Calculated properties

| crystal | symmetry | functional | volume [Å³ per atom] | measured |
|---|---|---|---|---|
| InLa₂Pt₂ | P4/mbm, tetragonal | DFT-LDA | 23.3 | - |
| Y3Sc3AsS5 | Cm | PET-MAD-S 1.6 (machine-learned potential) | 20.0 | - |
| HfSSe₃Ta | Pm, monoclinic | rev-vdW-DF2 | 22.5 | - |
| LuNi | Pnma | r²SCAN+rVV10 | 18.1 | - |
| NbSe₂ | Cm, monoclinic | DFT-LDA | 20.5 | NbSe2 (P-6m2): volume = 21.56 Å³/atom (diffraction) |
| Ti3MoIr | Cmcm | DFT (PBEsol) | 15.1 | - |
| RhNi3Cu3 | Cm | PET-OMat-S (machine-learned potential) | 11.8 | - |
| Ag₂Al₂Mg₆PdPtY₆ | P6̄, hexagonal | DFT (PBEsol) | 22.3 | - |
| AlMg₃O₈ScSi | Cm, monoclinic | HSE06 hybrid DFT | 10.3 | - |
| PtSiTa | Pnma, orthorhombic | r2SCAN meta-GGA | 15.1 | - |
| PdNiIn2Bi | P3m1 | DFT (PBEsol) | 20.2 | - |
| AgGa₂Pt₂ | P4/mbm, tetragonal | r2SCAN meta-GGA | 15.8 | - |
| AgAu₄Nb | P4/mmm, tetragonal | MACE-MPA-0 (machine-learned potential) | 17.9 | - |
| Al₄FeGe₂Sc₂ | I4/mmm, tetragonal | PET-OMat-S (machine-learned potential) | 17.3 | - |
| Ge₂LaNiZn | I4̄m2, tetragonal | PET-OMat-S (machine-learned potential) | 18.5 | - |
| Ba2Sr2Zn3F14 | P3 | SevenNet-0+D3(BJ) (machine-learned potential) | 14.8 | - |
| Ba₂Bi₂Sn | C2/m, monoclinic | DFT (PBEsol) | 38.3 | - |
| AlGaTi | I4₁/amd, tetragonal | DFT-LDA | 14.9 | - |
| ordered ScTe₀.₅Se₀.₅ | R3̄m, rhombohedral | PET-OMAD-S (machine-learned potential) | 22.0 | - |
| FrLiPo₂Zn | I4̄m2, tetragonal | HSE06 hybrid DFT | 35.0 | - |
| BiOS₂Sb | Cm, monoclinic | DFT (PBEsol) | 21.8 | - |
| Ti2VC | P63/mmc | r2SCAN meta-GGA | 13.3 | - |
| HfPd₅Sc₄ | P4/mmm, tetragonal | r2SCAN meta-GGA | 18.0 | - |
| Ge₄O₃Se₅ | P1, triclinic | MACE-MPA-0 (machine-learned potential) | 24.1 | - |